Computed values

Within SevenNet-0 (machine-learned potential), MgZn6O7 [Cm, no. 8] is found to have a bulk modulus B of 127 GPa.
Au (-0.8% (001) biaxial strain) was studied in EAM (force field), where its energy difference ΔE with respect to the unstrained lattice equals 0.647 meV per atom and its mean in-plane stress (negative in compression) equals -0.802 GPa.
Ca2Mg4AsBi3 [Cm, no. 8] (uniaxial [001] strain of -1.2%) was studied in DFT-PBE, where its m_h* (harmonic average over directions) equals 0.152 m₀, its energy difference ΔE with respect to the unstrained lattice equals 0.808 meV per atom and its uniaxial normal stress (compression negative) equals -0.729 GPa.
NbPBr [P-6m2] (-1.5% biaxial strain in the (0001) plane) was studied in PBE+D3(BJ), where its mean density of states in a window of roughly ±0.2 eV centred on E_F equals 0.394 states/eV per atom, its energy difference ΔE with respect to the unstrained lattice equals 4.082 meV per atom and its mean in-plane stress (negative in compression) equals -2.393 GPa.
Within SevenNet-0 (machine-learned potential), YScInN3 [C2/m] (C2/m order with 71% unlike pairs) is found to have an energy measured from that of the C2/m ordering with an unlike-pair fraction of 57% of 7.634 meV per atom.
In the lab, VO2 (P42/mnm) shows a density of 4.65 g/cm³ (tetragonal, theoretical density) and a = 4.53, c = 2.869 Å (rutile, high-temperature tetragonal phase). rutile VO2 was studied in DFT-PBE, where its mass density equals 4.563 g cm⁻³, its average nearest-neighbor distance equals 1.931 Å, its unit cell dimension a equals 4.601 Å, its lattice parameter c equals 2.851 Å and its avg. NN distance at the V site (6 neighbors) equals 1.938 Å.
Sr2Mn2O5 [P4/mmm, no. 123] (moments aligned ferromagnetically) was studied in DFT-PBE, where its formation enthalpy equals -2.44 eV/atom.
Within DFT-PBEsol, Rb2AgInF6 [Fm-3m] is found to have an atomic volume of 17.6 A^3/atom.
In the lab, SiC (alpha, wurtzite, P63mc) shows an electron mass of 0.6 m_e (300 K). 14H-SiC was studied in DFT-PBEsol, where its electron effective mass m* equals 0.46 m₀.
KNaBeF4 [P6_3, no. 173] was studied in DFT-PBEsol, where its electron effective mass m* equals 0.64 m₀.
Within DFT-PBE, tetragonal LLTO (LiLaTi2O6) is found to have a formation enthalpy of -2.99 eV/atom.
arsenopyrite FeAsS was studied in DFT-PBEsol, where its shortest bond length from S to its first coordination sphere equals 2.159 Å and its maximum first-shell bond length around sulfur equals 2.390 Å.
TiNbN2 [C2/m] (+1.6% uniaxial strain along [100]) was studied in DFT (LDA), where its maximum first-shell bond length around titanium equals 2.147 Å and its mean transverse strain ε_trans equals -0.456 %.
MgCdTe2 [P3m1, no. 156] was studied in DFT-PBEsol, where its atomic volume equals 33.8 A^3/atom.
SnSi4C5 [P3m1, no. 156] (uniaxial [0001] strain of +1%) was studied in WC, where its calculated smallest valence-to-conduction band gap at the same k-point equals 2.332 eV.
VWO5 [Pmm2] was studied in DFT-r2SCAN, where its mean density of states in a window of roughly ±0.4 eV centred on E_F equals 0.189 states/eV per atom, its spin polarization near E_F equals 32.02 % and its maximum local spin moment equals 0.640 μB.
Within DFT-PBE, PbSi7 [I-42m, no. 121] is found to have a Voigt–Reuss–Hill shear modulus of 50.67 GPa, a modulus of elasticity (Hill average) of 124.0 GPa, a second-order elastic constant C11 of 125.7 GPa, a second-order elastic constant C12 of 49.24 GPa, a second-order elastic constant C13 of 49.73 GPa and a second-order elastic constant C33 of 125.7 GPa.
Within PBE0, Ge3Sn3N8 [P-6, no. 174] is found to have a calculated smallest valence-to-conduction band gap at the same k-point of 2.556 eV.
In experiments on TiO2 (Pbcn), the band gap is 3.18 eV (powder, nanostructure, valence-loss EELS and UV-VIS diffuse reflectance). Within DFT-r2SCAN, TiO2-II [Pbcn] is found to have a calculated band gap of 3.01 eV.
In the lab, HgS (F-43m) shows an optical gap of 0.54 eV (film, absorption edge from transmission and reflection). Within r²SCAN+rVV10, β-HgS [F-43m] is found to have a calculated band gap of 0.00 eV.
θ-CuGa2 [P4/mmm] (-2.25% biaxial strain in the (001) plane) was studied in DFT-PBE (remark: doubtful), where its energy difference ΔE with respect to the unstrained lattice equals 6.842 meV per atom.
ZrTiAs2 [P-6m2, no. 187] (P-6m2 chemical order, 27% hetero-pairs) was studied in LAK, where its mean density of states in a window of roughly ±0.4 eV centred on E_F equals 0.395 states/eV per atom.
Measurements on MgSiN2 (Pna21) find a smallest direct gap of 6.35 eV (film, optical transmittance). Within HSE06@PBE, MgSiN2 [R3m, no. 160] (+1.5% (0001) biaxial strain) is found to have a calculated smallest valence-to-conduction band gap at the same k-point of 2.659 eV.
Within DFT (LDA), AlCNi3 [Pm-3m, no. 221] is found to have a lowest ω_opt(Γ) (< 0 if imaginary) of 105.2 cm⁻¹.